First-principles data

r2SCAN predicts that Co₃FeH in I4mm has an average volume per atom of 9 Å³/atom.
r2SCAN predicts that PbHgRa in P6₃mc has an average volume per atom of 38 Å³/atom.
r2SCAN gives Na4Ca4La2O9 in Cmmm an average volume per atom of 15 Å³/atom.
r2SCAN predicts that antiperovskite PbLa₃C has an average volume per atom of 29 Å³/atom.
PBEsol gives CoTaP in Pnma an average volume per atom of 12 Å³/atom.
r2SCAN gives Y₄B₃C₄ in P1̄ (non-spin-polarized) an average volume per atom of 14 Å³/atom.
r2SCAN gives RbNdZnO3 in C2/m an average volume per atom of 18 Å³/atom.
r2SCAN predicts that AgUO₆P in P4/nmm has an average volume per atom of 21 Å³/atom.
r2SCAN gives (NH₄)₂B₄O₇·H₂O in C2 an average volume per atom of 9 Å³/atom.
r²SCAN+rVV10 gives Li4Cu3Cr6Se12 in P1 an average volume per atom of 18 Å³/atom.
r²SCAN+rVV10 gives SrGeO3 in Pm-3m an average volume per atom of 11 Å³/atom. As measured, SrGeO3 (C2/c) has a volume of 15.91 Å³/atom (293 K, diffraction).
PBE gives SiO₂ in I4̄2d an average volume per atom of 15 Å³/atom. As measured, SiO2 (P3221) has a volume of 12.56 Å³/atom (298 K, diffraction).
r²SCAN+U predicts that LiMn4CrO8 in Cm has an average volume per atom of 11 Å³/atom.
r²SCAN+U gives NaCaFeF6 in P312 an average volume per atom of 13 Å³/atom.
r2SCAN gives ScTl₃F₆ in R3̄c an average volume per atom of 20 Å³/atom.
HSEsol predicts that Ba2PtHfO6 in Fm-3m has an average volume per atom of 13 Å³/atom.